How well do first-principles methods describe C6H9O9P3 (P-1)?

### Volume
| source | value | notes |
|---|---|---|
| r2SCAN+rVV10 | 9.95 Å³/atom | calculated |
| lab | 10.34 Å³/atom | 120 K, diffraction |